Rb2Pb2S3 in C2/m / BEEF-vdW / volume 36 Å³ per atom
magnesium mercury iodide Mg2HgI4 in R-3m, No. 166 / rVV10 / volume 35 Å³ per atom
lanthanum iron germanide LaFeGe3 in I4mm, No. 107, -0.75% biaxial strain in the (001) plane / DFT (PBEsol) / volume 18 Å³ per atom [experiment: unstrained LaFeGe3 (I4mm): volume = 19.01 Å³/atom (295 K, diffraction)]
MgBeZnTe3 in P3m1 / r2SCAN meta-GGA / volume 28 Å³ per atom
Na2SrSbF in P4/mmm, No. 123 / DFT-LDA / volume 22 Å³ per atom
tantalum titanium aluminum boride TaTi2AlB8 in P6/mmm, No. 191 / AM05 / volume 9 Å³ per atom
magnesium cadmium selenide Mg3CdSe4 in Cmmm, No. 65 / DFT (PBEsol) / volume 21 Å³ per atom
barium calcium arsenide BaCaAs2 in P-6m2, No. 187, +1% uniaxial strain along [1-100] / SG4 / volume 30 Å³ per atom